Calculated properties

According to DFT-HSE06, zinc-blende mercuric sulfide has a computed lowest direct bandgap of 0.39 eV, a computed E_g (with SOC) of 0.34 eV and a computed lowest direct energy gap with spin–orbit effects of 0.34 eV. Measurements on HgS (F-43m) find an optical gap of 0.54 eV (film, absorption edge from transmission and reflection).
At the DFT-HSE06 level, lanthanum titanium trioxide [R-3c] shows a computed lowest direct bandgap of 2.43 eV. As measured, LaTiO3 (orthorhombic perovskite, Pnma) has a band gap of 0.2 eV (Mott gap).
According to DFT-HSE06, BaGe6N8 [Imm2] has a computed lowest direct bandgap of 4.56 eV and a computed E_g (with SOC) of 4.19 eV.
At the DFT-HSE06 level, CaCrH5 [Pnma] shows a computed lowest direct bandgap of 1.07 eV.
According to DFT-HSE06, LiCdNp2O8 [C2/m] has a computed lowest direct bandgap of 2.38 eV.
According to r²SCAN+rVV10, Fr3TcO4 [Pmn21] has a computed lowest direct bandgap of 0.36 eV and a computed E_g (with SOC) of 0.35 eV.
According to r²SCAN+rVV10, CeSnCl6 [P-31c] has a computed lowest direct bandgap of 0.46 eV and a computed E_g (with SOC) of 0.37 eV.
At the DFT-HSE06 level, Ra2CrNpO6 [Fm-3m] shows a computed lowest direct bandgap of 3.07 eV.
At the DFT-HSE06 level, CdSbO2Cl [P21/m] shows a computed lowest direct bandgap of 3.59 eV, a computed E_g (with SOC) of 3.48 eV and a computed lowest direct energy gap with spin–orbit effects of 3.59 eV.
At the DFT-r2SCAN level, Li5TaO5 [C2/c] shows a computed lowest direct bandgap of 4.48 eV and a computed E_g (with SOC) of 4.42 eV.
According to DFT-HSE06, Rb3TcN3 [P21/c] has a computed lowest direct bandgap of 2.30 eV and a computed E_g (with SOC) of 2.24 eV.
According to DFT-HSE06, KDySiSe4 [P21] (remark: 4f levels left out) has a computed lowest direct bandgap of 3.18 eV.
According to DFT-HSE06, K2TiOs3O12 [C2] has a computed lowest direct bandgap of 0.93 eV.
At the r²SCAN+U level, K2NiO2 [I4/mmm] shows a computed lowest direct bandgap of 2.75 eV.
According to DFT-HSE06, Ag2NiF4 [Pbam] has a computed lowest direct bandgap of 2.86 eV.
At the r²SCAN+U level, Bi2MnGaO6 [P1] shows a computed lowest direct bandgap of 1.45 eV and a computed E_g (with SOC) of 1.12 eV.
At the DFT-HSE06 level, BiPaV2O8 [I-4m2] shows a computed lowest direct bandgap of 1.10 eV.
At the r²SCAN+rVV10 level, TlCdBr2F [P21/m] shows a computed lowest direct bandgap of 3.69 eV and a computed E_g (with SOC) of 3.53 eV.
At the r²SCAN+U+rVV10 level, Tl3Cr2Cl9 [P63/mmc] shows a computed lowest direct bandgap of 2.65 eV and a computed E_g (with SOC) of 2.60 eV.
According to DFT-HSE06, bismuth fluoride [Cmcm] has a computed lowest direct bandgap of 6.40 eV, a computed E_g (with SOC) of 5.52 eV and a computed lowest direct energy gap with spin–orbit effects of 5.52 eV.
According to DFT-HSE06, Cs3Ac2US6 [C2/m] has a computed lowest direct bandgap of 1.21 eV.
According to DFT-HSE06, Sr9Ni7O21 [R-3c] has a computed lowest direct bandgap of 2.68 eV.
According to DFT-HSE06, CsMg(NH)(NH2) [Pnma] has a computed lowest direct bandgap of 3.06 eV and a computed E_g (with SOC) of 3.06 eV.
At the GW (G0W0 from r²SCAN) level, InCr(BF4)F2 [P1] shows a computed lowest direct bandgap of 5.21 eV, a computed E_g (with SOC) of 5.06 eV, a VBM splitting between the two spin channels of 1.46 eV, a CBM splitting between the two spin channels of 0.00 eV, a renormalisation factor Z at the valence-band maximum of 0.73 and a quasiparticle residue at the bottom of the conduction band of 0.80.
According to DFT-HSE06, gold dichloride [P-1] has a computed lowest direct bandgap of 1.81 eV, a computed E_g (with SOC) of 1.39 eV and a computed lowest direct energy gap with spin–orbit effects of 1.77 eV.
According to DFT-HSE06, CsRbKH3 [P21/m] has a computed lowest direct bandgap of 3.81 eV and a computed E_g (with SOC) of 3.81 eV.
At the DFT-HSE06 level, Cs3Cd2GeBr9 [P-3m1] shows a computed lowest direct bandgap of 2.84 eV and a computed E_g (with SOC) of 1.65 eV.
At the DFT-HSE06 level, Rb3YU2Se6 [C2/m] shows a computed lowest direct bandgap of 1.26 eV.
According to DFT-HSE06, Na4ThMo4O16 [I41/a] has a computed lowest direct bandgap of 5.42 eV, a computed E_g (with SOC) of 5.40 eV and a computed lowest direct energy gap with spin–orbit effects of 5.40 eV.
At the DFT-HSE06 level, C18H12F4I2N2 [P-1] shows a computed lowest direct bandgap of 4.33 eV, a computed E_g (with SOC) of 4.24 eV and a computed lowest direct energy gap with spin–orbit effects of 4.28 eV.
According to DFT-HSE06, Sr2CaBiO6 [P21/c] has a computed lowest direct bandgap of 0.19 eV.
According to DFT-r2SCAN, ytterbium(III) oxide [Ia-3] has a computed lowest direct bandgap of 0.70 eV and a computed E_g (with SOC) of 0.46 eV. Measurements on Yb2O3 (Ia-3) find a band gap of 4.9 eV and a band gap of 5.22 eV.